DFT results

r²SCAN gives In substituting for Si (site 2 of 2) in SiGe [I212121] (1 in 16) a theoretical widest band gap in the vicinity of the Fermi level of 0.224 eV and a theoretical gap between the highest occupied and lowest unoccupied levels of 0.000 eV. As measured, Si0.5Ge0.5 (alloy, amorphous) has an optical gap of 1.45 eV (film, hydrogenated a-Si,Ge:H, about 50 at.% Ge, glow discharge, Tauc plot).

GGA-PBEsol predicts that Pb substituting for Ga in InGaZnO4 [R3m] (1 in 4) (remark: doubtful) has a cell spin magnetic moment of 0.113 Bohr magnetons and a maximum atom-resolved spin moment of 0.025 Bohr magnetons.

PBEsol+D3 gives a neutral N interstitial in GaAl2BN4 [No. 39] (32-atom host supercell) a theoretical widest band gap in the vicinity of the Fermi level of 0.869 eV and a theoretical gap between the highest occupied and lowest unoccupied levels of 0.869 eV.

GGA-PBE predicts that a neutral As antisite on the Ga site (site 4 of 4) in Ga4Al2As5Sb [No. 156] (36-atom host supercell) (remark: doubtful) has a cell spin magnetic moment of 0.110 Bohr magnetons and a maximum atom-resolved spin moment of 0.012 Bohr magnetons.

GGA-PBE gives the (10-10) facet of Mg2PtSi [No. 194] (11.0 Å slab) (remark: doubtful) a density of electronic states g(E) within roughly 0.2 eV on either side of the Fermi level of 0.304 states/eV per atom.

GGA-PBEsol gives HfTiO4 [No. 4] a theoretical E_g^dir of 2.613 eV.

GGA-PBE gives the (111) facet of delta-TiH2 [No. 225] (10.2 Å slab) a density of electronic states g(E) within roughly 0.2 eV on either side of the Fermi level of 0.749 states/eV per atom.

LDA gives Ga4AlSb5 [No. 44] (remark: without LO-TO splitting) an ω_max(Γ) of 323 cm-1.

GGA-PBEsol gives In2GeSiO7 [Cm] a theoretical widest band gap in the vicinity of the Fermi level of 2.456 eV and a theoretical gap between the highest occupied and lowest unoccupied levels of 2.456 eV.

HSE06@PBE predicts that a sheet of 3R-MoSe2 [R3m] (1 layer) has a theoretical E_g^dir of 2.171 eV. As measured, bulk MoSe2 (P63/mmc) has a smallest direct gap of 1.47 eV (single crystal, optical absorption).

SevenNet-0 (machine-learned potential) gives a neutral As-on-Ga antisite (site 2 of 2) in Ga3AlAs4 [Amm2] (32-atom cell, from the pure elements) a ΔE_f of 1.3 eV.

GGA-PBE predicts that In replacing Cd (next to 4 Te) in ZnCd3Se2Te2 [No. 156] (1-in-12 replacement) has an energy of substitution of 0.7 eV.

GGA-PBEsol gives In replacing Ge (next to 3 S) in SnGeSSe [No. 6] (1-in-8 replacement) (remark: doubtful: it includes the strain energy of another functional's geometry) an energy of substitution of 0.0 eV.

GGA-PBE gives the (10-10) surface of TiS [P63/mmc] (11.1 Å film) (remark: doubtful: it includes the strain energy of another functional's geometry) a surface energy of 1.1 J m-2.

GGA-PBE predicts that TaVTeSe7 [No. 1] has a calculated density of 6.494 g/cm^3, a mean nearest-neighbour distance of 2.628 Å, a length of lattice vector a of 5.930 Å, a length of lattice vector b of 6.080 Å, a c of 6.471 Å and an average distance d_avg from Te to the 5 nearest atoms of 2.894 Å.

PBE+D3(BJ) gives a neutral Si vacancy (site 3 of 5) in PbSi5C6 [Pm] (24-atom cell, from the pure elements) (remark: doubtful: it includes the strain energy of another functional's geometry) a ΔE_f of 6.2 eV.

r²SCAN predicts that a neutral Al vacancy (site 4 of 4) in Ga2Al4PAs5 [Cm] (36-atom cell, from the pure elements) (remark: doubtful: it includes the strain energy of another functional's geometry) has a ΔE_f of 4.6 eV.

SCAN predicts that the (111) facet of Mo (5.4 Å slab) has a density of electronic states g(E) within roughly 0.2 eV on either side of the Fermi level of 1.097 states/eV per atom.

GGA-PBEsol predicts that the (001) surface of B20 NiSi [P213] (8.9 Å film) has a density of electronic states g(E) within roughly 0.2 eV on either side of the Fermi level of 0.310 states/eV per atom.

GGA-PBEsol gives a neutral Si vacancy in Ge3Si [R-3m] (32-atom cell, Ge-rich) (remark: doubtful) a ΔE_f of 2.1 eV.

GGA-PBE gives Ge substituting for Al in wurtzite AlN [P63mc] (under +2.4% of biaxial strain in the (0001) plane, 1 in 36) (remark: doubtful: the moment doesn't fit the electron count, so bands are partly filled on this k-mesh) a cell spin magnetic moment of 0.778 Bohr magnetons and a maximum atom-resolved spin moment of 0.174 Bohr magnetons.

LDA gives Bi replacing Mg in MgO (doped with 12.5% bismuth) (remark: doubtful) a cell spin magnetic moment of 0.000 Bohr magnetons and a maximum atom-resolved spin moment of 0.000 Bohr magnetons.

GGA-PBEsol predicts that Pd substituting for Ni (next to 1 Ge, 6 Ni and 6 Si) in Ni4GeSi3 [R3] (12.5% Pd) has a density of electronic states g(E) within roughly 0.4 eV on either side of the Fermi level of 0.395 states/eV per atom.

GGA-PBE predicts that the (010) facet of Nb2AsP [No. 7] (9.6 Å slab) has a mean nearest-neighbour distance of 2.519 Å, a film thickness measured between the outermost atomic centers of 8.819 Å and a shortest nearest-neighbor distance of 2.400 Å.